Calculated properties

Task: estimate the r2SCAN result for Nb2Ta2CN3 in P3m1.
Answer: calculated bandgap 0.00 eV

Q: What does HSE06 give for ScZn2SbO6 in R3 (+1.2% uniaxial strain along [0001])?
A: The calculated bandgap is 4.47 eV.

Q: What does HSE06+D3 give for Hf3Te2SH3Br3 in Cm?
A: The calculated bandgap is 2.48 eV.

Task: estimate the LDA (VWN) result for PdAgC2 in P6_3/mmc.
Answer: calculated bandgap 0.00 eV

Q: What does HSE06 give for La6AsP3Se2 in C2 (+1.6% biaxial strain in the (100) plane)?
A: The calculated bandgap is 0.00 eV.

Q: What does evGW@r2SCAN give for CsSnBr3 in R-3c?
A: The calculated bandgap is 1.69 eV.

Q: What does r2SCAN+D3(BJ)-ATM give for orthorhombic CaZrO3 in Pnma?
A: The calculated bandgap is 4.60 eV.

Q: What does B3LYP give for cinnabar CdTe?
A: The calculated bandgap is 1.26 eV.
Experiment gives CdTe (F-43m) a band gap of 1.45 eV (298 K).

Task: estimate the HSE06 result for NiZnAl in P4_2/mmc.
Answer: calculated bandgap 0.00 eV

Q: What does LC-ωPBE give for K3VO4 in I-42m (+2% biaxial strain in the (001) plane, other dimensions held)?
A: The calculated bandgap is 10.45 eV.

Task: estimate the B1WC result for Ga7AlS8 in P3m1.
Answer: calculated bandgap 2.24 eV

Task: estimate the vdW-DF2 result for Ir10CoNi in I4/mmm.
Answer: calculated bandgap 0.00 eV

Q: What does HSEsol+SOC give for V3Ru in Immm?
A: The calculated bandgap is 0.00 eV.

Task: estimate the HSE06 result for AlN in Fm-3m (at 10 GPa) (remark: doubtful: the step to a band edge, which was taken from another method's bands, may not hold here).
Answer: calculated bandgap 6.62 eV
Experimentally, AlN (2H, P63mc) at ambient pressure has a band gap of 6.2 eV (direct).

Q: What does HISS give for FeCuN in P4/nmm (at 12 GPa)?
A: The calculated bandgap is 0.00 eV.

Q: What does HSE06 give for Rb3ClBr2 in P-3m1 (on the lattice of Cs3ClBr2)?
A: The calculated bandgap is 5.08 eV.

Q: What does HSE06 give for NbFe4Pd in F-43m?
A: The calculated bandgap is 0.00 eV.

Q: What does revM06 give for Ba2BiNbO6 in C2/m (-0.8% uniaxial strain along [001])?
A: The calculated bandgap is 4.98 eV.
Experimentally, Ba2BiNbO6 (double perovskite, R-3) has a band gap of 2.8 eV (film, 300 K, UV-vis-NIR absorption).

Q: What does HSE06 give for TiZrTaSe6 in P3m1 (+0.75% biaxial strain in the (0001) plane)?
A: The calculated bandgap is 0.00 eV.

Q: What does B3PW91 give for YCuTe2 in P-3m1?
A: The calculated bandgap is 1.30 eV.
In the lab, it shows a band gap of 0.6 eV (low-temperature trigonal, ceramic).

Q: What does HSE06 give for BeCdO2 in I-42d (at 6 GPa)?
A: The calculated bandgap is 3.05 eV.

Q: What does HISS give for CuGa2AsS2 in I-4m2 (+2% uniaxial strain along [100], other dimensions held)?
A: The calculated bandgap is 1.55 eV.

Q: What does HSE06 give for CoPd5GeSi2 in Amm2?
A: The calculated bandgap is 0.00 eV.

Task: estimate the optB86b-vdW result for Y3Co2Pd in P4/mmm.
Answer: calculated bandgap 0.00 eV

Task: estimate the DD-RSH-CAM result for BaHgO2 in P6_3/mmc.
Answer: calculated bandgap 5.43 eV

Q: What does r2SCAN give for Ti4SiSn in C2/m (on the lattice of Ti4AlSn)?
A: The calculated bandgap is 0.00 eV.

Q: What does RS-DDH give for Ba2CaPbTe4 in P2/m?
A: The calculated bandgap is 2.66 eV.

Q: What does LDA give for L12 Pt3Ag (+2.4% biaxial strain in the (001) plane, other dimensions held)?
A: The calculated bandgap is 0.00 eV.

Task: estimate the HSE06 result for Nb4Rh in R-3m.
Answer: calculated bandgap 0.00 eV

Q: What does HSE06+D3(BJ) give for TaPt2SSe5 in P3m1 (+0.8% biaxial strain in the (0001) plane)?
A: The calculated bandgap is 0.00 eV.

Task: estimate the r2SCAN+rVV10 result for ScRhNi2 in P4/mmm (on the lattice of ScRhPt2).
Answer: calculated bandgap 0.00 eV

Q: What does BLYP give for MgZn4S3Te2 in Imm2 (+2% uniaxial strain along [100])?
A: The calculated bandgap is 1.18 eV.